Computed values

Hf3Ta2C5 in Immm
functional: r²SCAN
shear modulus: 219 GPa
Young's modulus: 523 GPa

PbGeO3 in Cmc21
functional: r²SCAN
bulk modulus: 32 GPa
observed: PbGeO3 (Pm-3m): bulk modulus 196 GPa (powder, Birch-Murnaghan fit to diamond-anvil-cell P-V data)